{"formula": "ordered Mg₀.₅Hg₀.₅S", "sg": "R-3m", "xc": "GGA-PBEsol", "theoretical smallest direct gap [eV]": 2.050}
{"formula": "bismuth oxytelluride", "sg": "I4/mmm", "case": "+0.8% biaxial strain parallel to (001)", "xc": "r²SCAN", "remark": "doubtful: the gap is so narrow that the bands may be crossed or inverted", "theoretical smallest direct gap [eV]": 1.312}
{"formula": "ZnMg₂PbSe₄", "sg": "Pm", "xc": "BEEF-vdW", "theoretical smallest direct gap [eV]": 1.664}
{"formula": "Cs2KNaOI2", "sg": "Immm", "case": "-1.2% biaxial strain in the (001) plane", "xc": "GGA-PBEsol", "theoretical smallest direct gap [eV]": 1.678}
{"formula": "ordered GeS₀.₅Se₁.₅", "sg": "Pm", "case": "at the lattice parameters of Hf₂SSe₃", "xc": "rev-vdW-DF2", "remark": "doubtful: the gap is so narrow that the bands may be crossed or inverted", "theoretical smallest direct gap [eV]": 0.293}
{"formula": "AlBP₂", "sg": "P-4m2", "case": "+0.5% biaxial strain parallel to (001)", "xc": "B3LYP", "theoretical smallest direct gap [eV]": 2.244}
{"formula": "NbIrPb", "sg": "F-43m", "xc": "HSE", "theoretical smallest direct gap [eV]": 1.924}
{"formula": "indium niobate", "sg": "Pnc2", "xc": "DFT-LDA", "theoretical smallest direct gap [eV]": 3.293}
{"formula": "ZnHgCdSnS₄", "sg": "Pm", "xc": "r²SCAN", "theoretical smallest direct gap [eV]": 1.994}
{"formula": "Cs2RbRhF6", "sg": "R-3", "xc": "DD-r²SCANH", "theoretical smallest direct gap [eV]": 8.077}
{"formula": "TlCs₄I₄Cl", "sg": "I4", "case": "uniaxial [100] strain of -0.8%", "xc": "HSE", "theoretical smallest direct gap [eV]": 4.672, "energy relative to the unstrained cell [meV/atom]": 0.166, "uniaxial stress, positive in tension [GPa]": -0.122}
{"formula": "ordered Mg₀.₇₅Zn₀.₂₅O", "sg": "I4/mmm", "xc": "DFT-LDA", "theoretical smallest direct gap [eV]": 3.671}
{"formula": "AuKS₂", "sg": "P4/mbm", "xc": "M08-SO", "theoretical smallest direct gap [eV]": 4.784}
{"formula": "sodium gallate", "sg": "I-42d", "xc": "HSE", "theoretical smallest direct gap [eV]": 4.512}
{"formula": "ordered MgS₀.₅Se₀.₅", "sg": "P-4m2", "case": "+1% biaxial strain parallel to (100)", "xc": "HSE", "theoretical smallest direct gap [eV]": 3.734}
{"formula": "ScAlF6", "sg": "Fm-3m", "xc": "BLYP", "theoretical smallest direct gap [eV]": 6.559}
{"formula": "ordered Zr₀.₇₅Ti₀.₂₅O₂", "sg": "P-43m", "case": "+1.6% biaxial (001) strain at constant perpendicular cell length", "xc": "HSE", "theoretical smallest direct gap [eV]": 5.072}
{"formula": "ordered AuBr₀.₅I₀.₅", "sg": "P4₂cm", "xc": "evGW@r²SCAN", "theoretical smallest direct gap [eV]": 3.027}
{"formula": "ordered In₀.₇₅Al₀.₂₅P", "sg": "Amm2", "xc": "HSE", "theoretical smallest direct gap [eV]": 1.902, "expt.": "In0.75Al0.25P (alloy, P63mc): band gap = 2.05 eV (nanostructure, 300 K, cathodoluminescence)"}
{"formula": "MgPb₂SSe₂", "sg": "Imm2", "case": "uniaxial [100] strain of -0.75%", "xc": "HSE", "theoretical smallest direct gap [eV]": 1.640}
{"formula": "Ga₂InP₂Sb", "sg": "Imm2", "case": "uniaxial [010] strain of -0.75%", "xc": "MS2", "theoretical smallest direct gap [eV]": 0.463}
{"formula": "wurtzite zinc telluride", "sg": "P6₃mc", "case": "uniaxial [0001] strain of +4.5%", "xc": "WC", "theoretical smallest direct gap [eV]": 0.860, "expt.": "ZnTe (P63mc): band gap = 2.3 eV (nanostructure, micro-photoluminescence of single nanowires at room temperature)"}
{"formula": "Ca2Zn2AsS2Cl", "sg": "Imm2", "xc": "r²SCAN+D3(BJ)-ATM", "theoretical smallest direct gap [eV]": 0.987}
{"formula": "CsGaS2-mC16", "sg": "C2/c", "xc": "r²SCAN+SOC", "theoretical smallest direct gap [eV]": 3.771}
{"formula": "NaCsSeF₆", "sg": "P312", "case": "-1% biaxial strain parallel to (0001)", "xc": "TM", "theoretical smallest direct gap [eV]": 4.570}
{"formula": "Sc2O2S", "sg": "P-3m1", "case": "-4.5% uniaxial strain along [0001], other dimensions held", "xc": "GW (G₀W₀@PBEsol)", "theoretical smallest direct gap [eV]": 4.402}
{"formula": "Zn₂HgCdS₄", "sg": "Cm", "case": "at a pressure of 4 GPa", "xc": "DD-r²SCANH", "theoretical smallest direct gap [eV]": 2.537}
{"formula": "LiLaO₂", "sg": "P6₃/mmc", "xc": "r²SCAN", "theoretical smallest direct gap [eV]": 3.794}
{"formula": "CaHg2ZnS4", "sg": "P3m1", "xc": "CAM-B3LYP", "theoretical smallest direct gap [eV]": 3.937}
{"formula": "HgSnS₂", "sg": "P3m1", "case": "uniaxial [11-20] strain of +0.5%", "xc": "HSE", "remark": "doubtful: two programs disagree under PBEsol", "theoretical smallest direct gap [eV]": 1.068}
{"formula": "Sn₂K₂TeSe₅", "sg": "P1", "xc": "M06-2X", "theoretical smallest direct gap [eV]": 4.468}
{"formula": "MgZn4SeTe4", "sg": "Imm2", "xc": "HSE", "theoretical smallest direct gap [eV]": 2.299}